{"compound": "AlGa₂LaNi₄", "space_group": "No. 166", "method": "r²SCAN", "average DOS within approximately ±0.2 eV of the Fermi level [states/eV per atom]": 0.584}
{"compound": "Co₄Ga₃Sn", "space_group": "No. 123", "system": "+1.5% [100] uniaxial strain, lateral dimensions fixed", "method": "MS0", "average DOS within approximately ±0.2 eV of the Fermi level [states/eV per atom]": 0.474}
{"compound": "InNZr₂ MAX phase", "method": "r²SCAN+SOC", "average DOS within approximately ±0.2 eV of the Fermi level [states/eV per atom]": 0.405}
{"compound": "NiZn₇", "space_group": "No. 225", "system": "(111) biaxial strain, ε∥ = -3.6%, ε⊥ = 0", "method": "GGA-PBEsol", "average DOS within approximately ±0.2 eV of the Fermi level [states/eV per atom]": 0.246, "E_strained − E_unstrained [meV per atom]": 35.02, "mean in-plane normal stress in the tension-positive convention [GPa]": -12.54}
{"compound": "Mn₃Sn", "space_group": "No. 194", "system": "under 4 GPa", "method": "r²SCAN", "average DOS within approximately ±0.2 eV of the Fermi level [states/eV per atom]": 0.733, "spin polarization ratio near the Fermi energy [%]": -44.88, "maximum local spin moment [Bohr magnetons]": 3.703, "measured": "Mn3Sn (P63/mmc) at ambient pressure: ordered moment = 3 μB (for Mn, by neutron diffraction)"}
{"compound": "nickel", "system": "(110) biaxial strain, ε∥ = +1.5%, ε⊥ = 0", "method": "GGA-PBEsol", "average DOS within approximately ±0.2 eV of the Fermi level [states/eV per atom]": 1.734, "average Fermi velocity [10⁵ m/s]": 2.731, "spin polarization ratio near the Fermi energy [%]": -80.40, "maximum local spin moment [Bohr magnetons]": 0.630, "E_MCA (positive: easy axis, negative: easy plane) [meV per atom]": 0.017, "volumetric magnetocrystalline anisotropy Kmc (positive for easy axis, negative for easy plane) [MJ/m³]": 0.253, "measured": "unstrained Ni (Fm-3m): magnetic anisotropy constant = -0.0051 MJ/m³ (single crystal, 293 K); unstrained Ni (fcc, Fm-3m): ordered moment = 0.6 μB (for Ni, 0 K, neutron diffraction)"}
{"compound": "Ag₆Au₂P", "space_group": "No. 71", "method": "r²SCAN", "average DOS within approximately ±0.2 eV of the Fermi level [states/eV per atom]": 0.291, "isotropic shear modulus μ (Hill approximation) [GPa]": 23.45, "isotropic Young's modulus in the Voigt–Reuss–Hill (VRH) scheme [GPa]": 65.81, "Poisson's ratio (Voigt–Reuss–Hill average)": 0.403, "polycrystalline longitudinal sound velocity [km/s]": 3.539, "transverse acoustic velocity vT in polycrystalline form [km/s]": 1.428}
{"compound": "Ca₂Se₃Y", "space_group": "No. 164", "system": "in the unit cell of Ca₂YS₃", "method": "r²SCAN", "average DOS within approximately ±0.2 eV of the Fermi level [states/eV per atom]": 0.203, "isotropic shear modulus μ (Hill approximation) [GPa]": 53.22, "isotropic Young's modulus in the Voigt–Reuss–Hill (VRH) scheme [GPa]": 135.6, "elastic constant C11 [GPa]": 168.1, "elastic constant C12 [GPa]": 53.38, "elastic constant C13 [GPa]": 78.02}
{"compound": "MoRh3Pt4", "space_group": "I4/mmm", "method": "GGA-PBEsol", "average DOS within approximately ±0.2 eV of the Fermi level [states/eV per atom]": 1.261}
{"compound": "Ba₄Ge₃Si", "space_group": "No. 8", "system": "uniaxially strained by +1.6% along [010]", "method": "HSE", "average DOS within approximately ±0.2 eV of the Fermi level [states/eV per atom]": 0.211, "E_strained − E_unstrained [meV per atom]": 1.530, "σ (uniaxial, tension positive) [GPa]": 0.918}
{"compound": "Pt7Pd", "space_group": "Fm-3m", "method": "TM", "average DOS within approximately ±0.2 eV of the Fermi level [states/eV per atom]": 1.834}
{"compound": "CPbSiSn", "space_group": "No. 25", "system": "in the unit cell of GeSiCSn", "method": "DFT-LDA", "average DOS within approximately ±0.2 eV of the Fermi level [states/eV per atom]": 0.239}
{"compound": "D03 Fe₃Ge", "system": "FM state", "method": "mBEEF", "average DOS within approximately ±0.2 eV of the Fermi level [states/eV per atom]": 0.791, "average Fermi velocity [10⁵ m/s]": 3.568, "spin polarization ratio near the Fermi energy [%]": -48.50, "maximum local spin moment [Bohr magnetons]": 2.579, "measured": "Fe3Ge (Pm-3m): ordered moment = 2.2 μB (for Fe, magnetization and Mossbauer spectroscopy)"}
{"compound": "NbNi7", "space_group": "Fm-3m", "method": "GGA-PBEsol", "remark": "doubtful", "average DOS within approximately ±0.2 eV of the Fermi level [states/eV per atom]": 1.170, "spin polarization ratio near the Fermi energy [%]": -38.30, "maximum local spin moment [Bohr magnetons]": 0.626}
{"compound": "TaWHf2C4", "space_group": "C2/m", "method": "HSE", "average DOS within approximately ±0.2 eV of the Fermi level [states/eV per atom]": 0.257}
{"compound": "YScIn6", "space_group": "P4/mmm", "method": "WC", "average DOS within approximately ±0.2 eV of the Fermi level [states/eV per atom]": 0.447}
{"compound": "FeZnGe2O6", "space_group": "R3", "method": "r²SCAN", "average DOS within approximately ±0.2 eV of the Fermi level [states/eV per atom]": 0.494, "spin polarization ratio near the Fermi energy [%]": -99.21, "maximum local spin moment [Bohr magnetons]": 3.648}
{"compound": "CGaTa₂ MAX phase", "system": "under 4 GPa", "method": "SG4", "average DOS within approximately ±0.2 eV of the Fermi level [states/eV per atom]": 0.362}
{"compound": "MgSe₂", "space_group": "No. 166", "method": "DFT-LDA", "average DOS within approximately ±0.2 eV of the Fermi level [states/eV per atom]": 0.117}
{"compound": "Al₂Ga₂NSb₃", "space_group": "No. 156", "method": "r²SCAN", "average DOS within approximately ±0.2 eV of the Fermi level [states/eV per atom]": 0.098}
{"compound": "Co₂Mo₃Ru₃", "space_group": "No. 25", "method": "optPBE-vdW", "average DOS within approximately ±0.2 eV of the Fermi level [states/eV per atom]": 1.161, "spin polarization ratio near the Fermi energy [%]": -10.64, "maximum local spin moment [Bohr magnetons]": 0.647}
{"compound": "Ni5GeSi", "space_group": "P4/mmm", "system": "+2% biaxial strain in the (110) plane", "method": "vdW-DF3-opt2", "average DOS within approximately ±0.2 eV of the Fermi level [states/eV per atom]": 0.267}
{"compound": "A15 SnV₃", "space_group": "No. 223", "system": "uniaxially strained by -3.6% along [111]", "method": "DFT-LDA", "average DOS within approximately ±0.2 eV of the Fermi level [states/eV per atom]": 1.451}
{"compound": "germanium(II) selenide", "space_group": "No. 51", "method": "rev-vdW-DF2", "average DOS within approximately ±0.2 eV of the Fermi level [states/eV per atom]": 0.150, "average Fermi velocity [10⁵ m/s]": 4.887}